Calculated properties

Task: estimate the r2SCAN+SOC result for the lead mercury fluoride PbHg3F8 (No. 221).
Answer: bandgap (r2SCAN, SOC included) 2.03 eV

Task: estimate the r2SCAN+SOC result for PbVSbO6 (No. 149).
Answer: bandgap (r2SCAN, SOC included) 0.74 eV

Q: What does r2SCAN+SOC give for C14H10N6O4Zn (No. 9)?
A: The bandgap (r2SCAN, SOC included) is 3.62 eV.

Q: What does r2SCAN+SOC give for Cu2TeBr6 (No. 148)?
A: The bandgap (r2SCAN, SOC included) is 1.24 eV.

Q: What does r2SCAN+SOC give for ordered Cs0.5Rb0.5SnAs (No. 156)?
A: The bandgap (r2SCAN, SOC included) is 0.52 eV.

Task: estimate the r2SCAN+SOC result for ordered LiI0.75Br0.25 (No. 31).
Answer: bandgap (r2SCAN, SOC included) 4.85 eV

Q: What does r2SCAN+SOC give for CsAt2 (I4/mmm)?
A: The bandgap (r2SCAN, SOC included) is 1.01 eV.

Q: What does r2SCAN+SOC give for W3Te4Se2 (No. 156)?
A: The bandgap (r2SCAN, SOC included) is 0.20 eV.

Q: What does r2SCAN+SOC give for Li2PdP4O12 (No. 2)?
A: The bandgap (r2SCAN, SOC included) is 2.25 eV.

Task: estimate the r2SCAN+SOC result for the zirconium oxide ZrO2 (No. 62).
Answer: bandgap (r2SCAN, SOC included) 4.01 eV
In experiments on ZrO2 (P21/c), the band gap is 5.5 eV.

Task: estimate the r2SCAN+SOC result for ordered Rb0.25Na0.5Li0.25H (No. 63).
Answer: bandgap (r2SCAN, SOC included) 4.21 eV

Task: estimate the r2SCAN+SOC result for C10H11CrNO2 (No. 11).
Answer: bandgap (r2SCAN, SOC included) 3.07 eV

Q: What does r2SCAN+SOC give for monoclinic SiP2O7 (No. 14)?
A: The bandgap (r2SCAN, SOC included) is 7.00 eV.

Q: What does r2SCAN+SOC give for the francium copper scandium chloride Fr2CuScCl6 (No. 225)?
A: The bandgap (r2SCAN, SOC included) is 2.06 eV.

Task: estimate the r2SCAN+SOC result for LiZrPtTl intermetallic (No. 216).
Answer: bandgap (r2SCAN, SOC included) 1.10 eV

Q: What does r2SCAN+SOC give for La2PbAt2 (No. 164)?
A: The bandgap (r2SCAN, SOC included) is 0.00 eV.

Q: What does r2SCAN+SOC give for the cesium lanthanum bismuth sulfide Cs2LaBiS4 (No. 10)?
A: The bandgap (r2SCAN, SOC included) is 1.78 eV.

Q: What does r2SCAN+SOC give for the rubidium lutetium scandium sulfide Rb2LuScS4 (No. 164)?
A: The bandgap (r2SCAN, SOC included) is 2.21 eV.

Q: What does r2SCAN+SOC give for PbZrSiO5 (No. 15)?
A: The bandgap (r2SCAN, SOC included) is 3.55 eV.

Q: What does r2SCAN+SOC give for C18S2F10 (No. 2)?
A: The bandgap (r2SCAN, SOC included) is 2.30 eV.

Task: estimate the r2SCAN+SOC result for C3H6AgClN4 (No. 62).
Answer: bandgap (r2SCAN, SOC included) 2.56 eV

Q: What does r2SCAN+SOC give for the barium magnesium arsenide BaMg2As2 (No. 70)?
A: The bandgap (r2SCAN, SOC included) is 1.16 eV.

Q: What does r2SCAN+SOC give for K2Mg3SiP4 (C222)?
A: The bandgap (r2SCAN, SOC included) is 1.58 eV.

Task: estimate the r2SCAN+SOC result for AcHF4 (No. 63).
Answer: bandgap (r2SCAN, SOC included) 7.89 eV